Simulation summary

Formula  Space group  Case  experiment  Functional  Remark  Result
FeNbSb half-Heusler  -  -  -  optB86b-vdW  -  magnetic moment per atom 0.00 μB per atom
rhombohedral FeBiO$_{3}$  R3c, No. 161  -  -  r2SCANh  -  calculated smallest valence-to-conduction band separation at the same k-point 3.27 eV
rock-salt BaO  Fm$\bar{3}$m, No. 225  -  band gap 4.0 eV (rocksalt)  HSEsol  -  calculated band-gap energy 3.08 eV
cubic NiO  -  -  C44 105 GPa (298 K, ultrasonic)  B3LYP  -  second-order elastic constant C$_{33}$ 345 GPa; second-order elastic constant C$_{44}$ 94.1 GPa; second-order elastic constant C$_{66}$ 94.1 GPa
Ru$_{2}$USi$_{2}$  I4/mmm, No. 139  -  -  PBE0  -  ΔH$_{f}$ -1.12 eV atom⁻¹
monazite-type SrSeO$_{4}$  -  -  b = 7.34 Å (single crystal, single-crystal X-ray diffraction, on the paper's own axes)  PBE+D3  -  lattice constant a 6.900 angstrom; unit-cell edge length b 7.386 angstrom; unit-cell edge length c 8.692 angstrom; ∠(a, c) 126.98 °
1T-VSe$_{2}$  -  -  a = 3.348, c = 6.122 Å (CdI2 type)  r2SCAN+rVV10  -  lattice constant a 3.407 angstrom; unit-cell edge length c 6.127 angstrom
CoBr$_{2}$  P$\bar{3}$m1, No. 164  -  -  PBEsol  in its own antiferromagnetic order  magnetic moment per atom 0.00 μB per atom
Hg$_{6}$Cs$_{2}$S$_{7}$  P4$_{2}$nm, No. 102  -  a = 13.958, c = 4.159 Å (tetragonal)  revPBE  -  lattice constant a 14.613 angstrom; unit-cell edge length c 4.326 angstrom
tetragonal TlS  I4/mcm, No. 140  -  volume 25.76 Å³/atom (diffraction)  optB88-vdW  -  average volume per atom 26.8 A^3/atom
antifluorite K$_{2}$Se  -  on the r2SCAN+rVV10 structure  -  CAM-B3LYP  -  calculated band-gap energy 5.64 eV
Ga$_{4}$BaSe$_{7}$  Pc, No. 7  -  a = 7.625, b = 6.511, c = 14.702 Å (X-ray diffraction, on the paper's own axes)  MS2  -  lattice constant a 7.676 angstrom; unit-cell edge length b 6.567 angstrom; unit-cell edge length c 14.853 angstrom; ∠(a, c) 120.95 °